Simulation summary

crystal	symmetry	case	observed	functional	remark	result
monoclinic C₃H₆N₂S	No. 14	-	-	LDA	doubtful: the cells may differ in a second way, such as a distortion that only some of them made, so their differences needn't come from the stated change	calculated bandgap 3.3 eV
FeAsO4	I41/a	at 6 GPa	FeAsO4 (P21/c) at ambient pressure: ordered moment = 4.01 μB (for Fe, 4.2 K, time-of-flight neutron powder diffraction)	GGA-PBEsol	-	max. atomic spin moment ms 3.930 μ_B
Li2Lu2Pd2PbSi	R3m	-	-	HSE	-	calculated bandgap 0.4 eV
Pb2HfTiO6	P4/mmm	-	-	rSCAN	doubtful	electron band mass 0.80 m_e
Pt3Rh2Al	Cmmm	-	-	GGA-PBEsol	-	near-Fermi-level density of states (DOS, window half-width ≈ 0.4 eV) 1.114 states/eV per atom; Hill shear modulus 102.0 GPa; VRH-averaged elastic modulus E 270.6 GPa; Voigt-Reuss-Hill Poisson ratio ν_VRH 0.326; vL (polycrystal) 4.986 km s⁻¹; vt (polycrystal) 2.534 km s⁻¹
monoclinic zirconium chromium manganese oxide (ZrCr₂MnO₈)	No. 8	constrained to the TiCr₂MnO₈ lattice	-	GGA-PBEsol	-	max. atomic spin moment ms 2.390 μ_B
tetragonal niobium telluride (Nb₃Te₂)	No. 139	under uniaxial strain of -1.5% in the [110] direction	-	r2SCAN+D3(BJ)	-	volume per atom 22 Å^3/atom
cotunnite hafnia	-	-3% (001) biaxial strain	-	GGA-PBEsol	-	total energy per atom referenced to zero strain 28.05 meV/atom; average of the two in-plane principal stresses (tension taken as positive) -15.92 GPa
tetragonal Y₂SiMoO₈	No. 82	-	-	mBJ	doubtful	mh* (harmonic average over directions) 4.472 m_e
ZrTi3Pd4In2Sb2	C2	-	-	r2SCAN0	-	calculated Eg (direct) 1.423 eV
tetragonal intermetallic LaIr₂In₂	No. 139	-	-	SOGGA	-	formation energy from the elements -0.2 eV atom⁻¹
tetragonal UPTe	No. 129	-	UPTe (I4/mmm): saturation moment per atom = 0.4567 μB (5 K, spontaneous moment from easy-axis magnetisation)	AM05+U+SOC	-	magnetic moment per atom 0.5 Bohr magnetons per atom
orthorhombic intermetallic Li₂Gd₂Fe₅Cu₃	No. 47	-	-	PBE+U	-	unit cell dimension a 4.154 Å; b-axis lattice constant 4.976 Å; lattice parameter c 8.772 Å
rhombohedral chromium indium fluoride (CrInF₆)	No. 148	-	-	GGA-PBEsol	-	C44 49.98 GPa; max. atomic spin moment ms 2.791 μ_B; magnetocrystalline anisotropy energy E_MCA (positive favors an easy axis) -0.004 meV/atom; K_MCA (> 0 for an easy axis) -0.043 MJ/m³; M_orb for the most magnetic atomic species -0.040 μ_B; Voigt-Reuss-Hill Poisson ratio ν_VRH 0.122
tetragonal TiSi (titanium monosilicide)	No. 123	-	-	rev-vdW-DF2	-	volume per atom 14 Å^3/atom
monoclinic ordered Cd₂Ge₀.₅Si₀.₅O₄	No. 10	-	-	MGGAC	doubtful	mh* (harmonic average over directions) 2.707 m_e